Relaxed structures from a DFT study of Cr on Zr's site in ZrO2 (Pca21)

They can include metastable forms and reference structures, such as a clean host or a free molecule. Learned potentials proposed many of the starting structures, and made any amorphous part.

A periodic cell (CrO64Zr31, charge -4, net moment 2 μB), relaxed in HSE06 with forces of up to 0.13 eV/Å left:
96
Lattice="10.5722 0 0 5.2861 -10.1442 0 5.2861 0 -10.1948" pbc="T T T"
Zr 16.009 -8.954 -10.19
Zr 13.384 -6.287 -10.176
Zr 18.722 -6.304 -10.178
Zr 10.71 -3.865 -10.177
Zr 16.044 -3.881 -10.183
Cr 11.146 -8.91 -10.007
O 14.641 -9.996 -8.908
O 19.808 -9.993 -8.893
O 17.299 -5.262 -8.906
O 12.006 -5.244 -8.923
O 9.369 -4.897 -8.898
O 14.66 -4.863 -8.893
O 6.626 -0.317 -8.869
O 11.94 -0.202 -8.934
O 16.572 -7.962 -8.354
O 13.949 -7.22 -8.359
O 5.983 -2.908 -8.362
O 11.286 -2.89 -8.363
O 8.642 -2.233 -8.38
O 13.916 -2.24 -8.376
O 11.266 -7.919 -8.269
O 8.617 -7.246 -8.335
Zr 13.012 -8.981 -7.707
Zr 18.359 -8.992 -7.692
Zr 5.085 -1.155 -7.689
Zr 10.375 -1.208 -7.663
Zr 10.404 -6.265 -7.621
Zr 15.695 -6.257 -7.647
Zr 7.742 -3.876 -7.634
Zr 13.055 -3.909 -7.64
O 9.158 -9.961 -6.356
O 14.448 -9.996 -6.384
O 11.768 -5.248 -6.352
O 6.486 -0.181 -6.355
O 11.813 -0.211 -6.411
O 6.467 -5.247 -6.336
O 9.113 -4.894 -6.343
O 14.409 -4.905 -6.333
O 7.238 -7.964 -5.853
O 15.147 -7.299 -5.857
O 4.574 -2.224 -5.861
O 12.5 -7.938 -5.774
O 9.871 -7.262 -5.811
O 7.214 -2.869 -5.821
O 12.491 -2.881 -5.843
O 9.86 -2.22 -5.838
Zr 16.034 -8.993 -5.162
Zr 10.758 -8.954 -5.085
Zr 8.094 -6.28 -5.081
Zr 13.423 -6.298 -5.053
Zr 10.737 -3.884 -5.075
Zr 8.09 -1.173 -5.098
Zr 13.405 -1.214 -5.119
Zr 5.441 -3.882 -5.024
O 14.684 -9.98 -3.855
O 12.001 -0.222 -3.862
O 9.347 -9.995 -3.825
O 6.806 -5.216 -3.802
O 12.047 -5.25 -3.809
O 14.732 -4.995 -3.772
O 9.409 -4.904 -3.804
O 6.747 -0.147 -3.831
O 6.011 -7.949 -3.432
O 3.378 -2.33 -3.414
O 11.277 -7.943 -3.251
O 8.697 -7.297 -3.348
O 13.944 -7.309 -3.253
O 11.277 -2.876 -3.272
O 6 -2.842 -3.278
O 8.656 -2.211 -3.316
Zr 7.736 -8.971 -2.59
Zr 13.054 -8.99 -2.533
Zr 10.397 -6.267 -2.528
Zr 7.755 -3.851 -2.525
Zr 13.051 -3.903 -2.52
Zr 5.017 -1.18 -2.473
Zr 10.418 -1.149 -2.503
Zr 5.196 -6.393 -2.414
O 14.297 -10.115 -1.384
O 11.78 -5.257 -1.267
O 6.44 -5.126 -1.272
O 9.112 -4.886 -1.263
O 6.454 -0.163 -1.263
O 1.206 -0.084 -1.297
O 9.176 -9.746 -1.219
O 3.831 -4.87 -1.234
O 7.185 -7.638 -1.1
O 1.902 -2.852 -0.764
O 12.502 -7.96 -0.714
O 4.567 -7.268 -0.709
O 9.9 -7.197 -0.68
O 7.191 -2.832 -0.725
O 4.546 -2.159 -0.702
O 9.855 -2.223 -0.722
Zr 2.784 -1.083 -0.051
Zr 8.089 -1.144 0

A periodic cell (CrO64Zr31, charge -3, net moment 3 μB), relaxed in HSE06:
96
Lattice="10.5722 0 0 5.2861 -10.1442 0 5.2861 0 -10.1948" pbc="T T T"
Zr 18.702 -6.279 -10.19
Zr 16.036 -3.881 -10.187
Cr 10.806 -8.839 -10.083
O 19.901 -9.932 -8.962
O 11.982 -0.187 -8.96
O 14.628 -9.968 -8.947
O 12.019 -5.247 -8.919
O 17.306 -5.244 -8.894
O 9.377 -4.878 -8.914
O 14.661 -4.894 -8.911
O 6.702 -0.146 -8.949
O 16.573 -7.953 -8.377
O 13.946 -7.279 -8.389
O 6.003 -2.854 -8.381
O 11.31 -2.87 -8.42
O 8.633 -2.201 -8.426
O 13.941 -2.197 -8.38
O 8.641 -7.254 -8.35
O 11.346 -7.895 -8.082
Zr 18.353 -8.983 -7.706
Zr 13.065 -3.884 -7.656
Zr 10.392 -1.201 -7.701
Zr 5.133 -1.117 -7.715
Zr 13.033 -8.964 -7.636
Zr 10.391 -6.25 -7.604
Zr 15.701 -6.26 -7.645
Zr 7.77 -3.855 -7.62
O 9.152 -9.954 -6.399
O 14.48 -9.982 -6.393
O 6.47 -5.249 -6.357
O 11.782 -5.244 -6.357
O 9.101 -4.936 -6.352
O 14.42 -4.891 -6.37
O 6.499 -0.163 -6.399
O 11.809 -0.214 -6.43
O 9.851 -2.313 -5.986
O 7.221 -7.959 -5.86
O 9.866 -7.257 -5.755
O 15.153 -7.269 -5.837
O 7.217 -2.878 -5.829
O 12.516 -2.879 -5.841
O 4.581 -2.183 -5.848
O 12.569 -7.989 -5.707
Zr 10.759 -8.967 -5.108
Zr 16.028 -9.003 -5.141
Zr 8.071 -6.289 -5.072
Zr 13.405 -6.264 -5.069
Zr 5.458 -3.862 -5.094
Zr 10.744 -3.888 -5.083
Zr 13.39 -1.182 -5.131
Zr 8.2 -1.195 -5.045
O 9.347 -9.966 -3.851
O 11.996 -0.138 -3.901
O 14.575 -9.788 -3.806
O 12.01 -5.259 -3.817
O 6.739 -5.227 -3.82
O 9.376 -4.897 -3.813
O 14.665 -4.893 -3.815
O 6.687 -0.198 -3.827
O 11.251 -7.957 -3.259
O 6.002 -7.916 -3.332
O 8.624 -7.267 -3.255
O 5.992 -2.868 -3.282
O 11.301 -2.88 -3.31
O 3.351 -2.198 -3.307
O 8.644 -2.221 -3.302
O 13.89 -7.212 -3.229
Zr 13.037 -8.97 -2.551
Zr 5.116 -1.165 -2.577
Zr 10.38 -1.129 -2.581
Zr 7.698 -8.977 -2.528
Zr 5.097 -6.308 -2.494
Zr 10.394 -6.267 -2.546
Zr 7.762 -3.897 -2.543
Zr 13.038 -3.879 -2.548
O 14.3 -10.106 -1.371
O 1.353 -0.331 -1.396
O 9.167 -9.923 -1.295
O 11.77 -5.263 -1.272
O 6.476 -5.231 -1.272
O 3.842 -4.872 -1.264
O 9.11 -4.914 -1.268
O 6.448 -0.167 -1.287
O 7.194 -7.931 -0.752
O 7.201 -2.865 -0.757
O 4.562 -2.187 -0.761
O 12.491 -7.954 -0.702
O 4.541 -7.254 -0.728
O 9.86 -7.258 -0.721
O 1.948 -2.919 -0.718
O 9.861 -2.244 -0.735
Zr 2.769 -1.145 -0.06
Zr 10.723 -8.96 -0.018
Zr 8.072 -6.286 0
Zr 5.437 -3.874 -0.013
Zr 8.113 -1.18 -0.025

A periodic cell (CrO64Zr31, charge +1, net moment 1 μB), relaxed in DD-RSH-CAM with forces of up to 0.20 eV/Å left:
96
Lattice="10.5722 0 0 5.2861 -10.1442 0 5.2861 0 -10.1948" pbc="T T T"
Zr 13.358 -6.264 -10.15
Zr 10.726 -3.887 -10.169
Zr 15.985 -3.865 -10.174
Zr 8.095 -1.226 -10.159
Zr 16.019 -8.936 -10.149
Zr 18.578 -6.245 -10.089
Cr 10.97 -9.043 -9.933
O 20.175 -9.952 -9.095
O 14.735 -10.003 -8.912
O 12.039 -5.217 -8.882
O 17.315 -5.192 -8.88
O 9.4 -4.917 -8.899
O 14.674 -4.899 -8.888
O 6.808 -0.098 -8.89
O 12.115 -0.097 -8.889
O 11.326 -7.936 -8.496
O 16.613 -7.852 -8.433
O 8.668 -7.263 -8.37
O 13.964 -7.292 -8.402
O 6.048 -2.807 -8.432
O 11.334 -2.811 -8.449
O 8.685 -2.222 -8.41
O 13.972 -2.179 -8.412
Zr 5.143 -1.175 -7.655
Zr 13.106 -8.924 -7.584
Zr 18.33 -8.882 -7.594
Zr 10.41 -6.246 -7.607
Zr 15.683 -6.238 -7.597
Zr 7.775 -3.85 -7.597
Zr 13.055 -3.84 -7.615
Zr 10.442 -1.191 -7.608
O 9.104 -9.98 -6.432
O 14.398 -9.992 -6.369
O 9.099 -4.927 -6.356
O 6.467 -0.136 -6.363
O 6.445 -5.201 -6.34
O 11.733 -5.199 -6.338
O 14.369 -4.908 -6.344
O 11.746 -0.135 -6.32
O 7.168 -7.893 -5.865
O 12.452 -7.884 -5.89
O 9.817 -7.308 -5.873
O 15.095 -7.303 -5.862
O 7.177 -2.829 -5.867
O 12.459 -2.811 -5.875
O 4.534 -2.204 -5.881
O 9.823 -2.236 -5.889
Zr 10.713 -8.956 -5.082
Zr 15.999 -8.943 -5.062
Zr 8.084 -6.259 -5.063
Zr 13.352 -6.251 -5.063
Zr 5.425 -3.836 -5.079
Zr 8.088 -1.187 -5.081
Zr 13.364 -1.169 -5.076
Zr 10.723 -3.853 -5.045
O 9.375 -9.999 -3.843
O 14.666 -9.991 -3.849
O 6.73 -5.224 -3.795
O 12.036 -5.223 -3.786
O 9.383 -4.936 -3.809
O 14.675 -4.91 -3.814
O 6.725 -0.169 -3.819
O 12.018 -0.158 -3.727
O 8.68 -2.261 -3.358
O 6.013 -7.889 -3.33
O 11.286 -7.906 -3.335
O 8.63 -7.307 -3.291
O 13.97 -7.307 -3.296
O 6.015 -2.84 -3.316
O 11.3 -2.849 -3.292
O 3.367 -2.255 -3.346
Zr 13.02 -8.967 -2.557
Zr 5.135 -6.232 -2.607
Zr 7.7 -8.92 -2.462
Zr 10.386 -6.273 -2.521
Zr 7.763 -3.868 -2.529
Zr 13.035 -3.88 -2.509
Zr 5.084 -1.195 -2.54
Zr 10.362 -1.165 -2.495
O 8.902 -0.026 -1.423
O 9.012 -10.045 -1.275
O 3.791 -5.091 -1.252
O 9.063 -4.939 -1.253
O 6.41 -5.266 -1.241
O 11.704 -5.22 -1.231
O 6.348 -0.124 -1.249
O 1.039 -0.033 -1.115
O 12.565 -7.904 -0.765
O 9.821 -7.328 -0.771
O 1.887 -2.829 -0.778
O 7.169 -2.847 -0.784
O 4.505 -2.296 -0.802
O 9.808 -2.262 -0.78
O 7.141 -7.921 -0.676
O 4.676 -7.648 -0.656
Zr 8.065 -1.195 -0.006
